crystal, space group, case, experiment, functional, result
La2F3Br3, P-6, -, -, PBEsol, electron band mass 1.41 m_0
PbSiCSn, Pmm2, on the lattice of GeSiCSn, -, rev-vdW-DF2, density of states N(E) averaged over approximately EF ± 0.2 eV 0.244 states/eV per atom
ordered Ba0.5Sr0.5Bi3, P4/mmm, -2% uniaxial strain along [100], -, PBE, mean atomic volume 34.3 Å^3/atom
ordered In0.5Al0.5P0.5Sb0.5, Pmm2, -, -, PBE, calculated bandgap energy 0.32 eV
WMo3Te8, Pmm2, -2% biaxial strain in the (010) plane, -, rVV10, "strain-induced change in total energy 9.469 meV/atom; average in-plane normal stress (+ tensile, − compressive) -2.937 GPa"
Nb3MoRu4, Pmmm, at 20 GPa, -, LAK, density of states N(E) averaged over approximately EF ± 0.2 eV 1.119 states/eV per atom
Nd2Mn2SiS8, Cmcm, -, -, PBE, mean atomic volume 20.9 Å^3/atom
Ag2I3, R-3c, on the lattice of Ag2Br3, -, PBEsol, density of states N(E) averaged over approximately EF ± 0.2 eV 0.765 states/eV per atom
MnP-type NiSi, Pnma, -, -, WC, density of states N(E) averaged over approximately EF ± 0.4 eV 0.275 states/eV per atom
TaNbO4, Pmmm, +1.2% uniaxial strain along [010], -, vdW-DF-C09, calculated bandgap energy 0.00 eV
spherocobaltite (CoCO3), -, on the lattice of MnCO3, -, B3LYP, calculated bandgap energy 4.50 eV
ordered PbHf0.5Ti0.5O3, Imm2, -, -, LDA+U, electron band mass 0.28 m_0
spinel CdAl2S4, -, -, -, LDA, hole conductivity effective mass (directional harmonic mean) 0.646 m_0
KTl6VO6, R-3m, -, -, r²SCAN, magnetic moment per atom 0.00 Bohr magnetons per atom
InSb, Pmmn, -2.25% uniaxial strain along [100], unstrained InSb (F-43m): volume 34.12 Å³/atom (diffraction), PET-OMAD-S (machine-learned potential), mean atomic volume 26.5 Å^3/atom
MgNiO2, R-3m, +1.2% biaxial strain in the (0001) plane, -, PBEsol, electron band mass 1.82 m_0
rhombohedral GeTe, -, +0.8% biaxial strain in the (11-20) plane, "unstrained GeTe (R3m): optical gap 0.8 eV (crystalline, approximate absorption edge, probably Burstein-shifted above the true gap)", PBEsol, calculated bandgap energy 0.35 eV
WCu, P4/nmm, -, -, r²SCAN, mean atomic volume 14.1 Å^3/atom
WTiS2Se2, P-6m2, -, -, GFN1-xTB (tight binding), K0 53 GPa
MnCoPt3Pd3, P-4m2, -, -, PBE, spin polarisation near the Fermi level -24.72 %; maximum local spin moment 3.855 Bohr magnetons
Sr2HfSnO6, P4/mmm, -, -, PBE, density 6.703 g/cc; mean distance to the closest neighbouring atom 2.226 Å; cell length a 4.140 Å; c-axis lattice parameter 8.218 Å; mean distance between the strontium site and the 12 closest atoms 2.920 Å
Li3AuB4C4, P2/m, -, -, PET-MAD-S 1.6 (machine-learned potential), min. optical phonon freq. at Γ (imag. as negative) -90.10 cm^-1
ordered Ta0.5Nb0.5WMo, Amm2, -1% uniaxial strain along [010], -, PBE, density of states N(E) averaged over approximately EF ± 0.2 eV 0.478 states/eV per atom
EuSrSeTe, R3m, -, -, MACE-MPA-0 (machine-learned potential), K0 39 GPa
ordered GaTe0.5Se0.5, P3m1, "+1.6% uniaxial strain along [11-20], other dimensions held", -, PBE+D3(BJ), strain-induced change in total energy 1.458 meV/atom; applied uniaxial stress (σ > 0 for tension) 1.194 GPa
Ca4SnBi, P4mm, -, -, r²SCAN, mean atomic volume 33.4 Å^3/atom
WSeTe, -, "2D slab, +0.8% biaxial strain in its plane", -, PBE, min. optical phonon freq. at Γ (imag. as negative) 135.3 cm^-1
GaAlP2, R3m, -, -, GFN1-xTB (tight binding), min. optical phonon freq. at Γ (imag. as negative) 82.32 cm^-1
Ti, Fm-3m, -, "Ti (P63/mmc): shear modulus 44.8 GPa (polycrystal, annealed); Ti (α, hcp, P63/mmc): Young's modulus 116 GPa (annealed)", PBE, density of states N(E) averaged over approximately EF ± 0.2 eV 1.725 states/eV per atom; average Fermi velocity 3.375 10⁵ m/s; Voigt–Reuss–Hill shear modulus 37.83 GPa; Young's modulus (Voigt–Reuss–Hill average) 101.5 GPa; stiffness matrix element C11 133.6 GPa; stiffness matrix element C12 94.20 GPa
NaBiS2, R-3m, -, -, revPBE, mean atomic volume 25.6 Å^3/atom
NbC, P63/mmc, at 10 GPa, -, PET-OMat-S (machine-learned potential), ΔH relative to the zinc blende (B3) phase -462.1 meV/atom
Al5BN6, P3m1, -, -, r2SCAN+rVV10, hole conductivity effective mass (directional harmonic mean) 0.806 m_0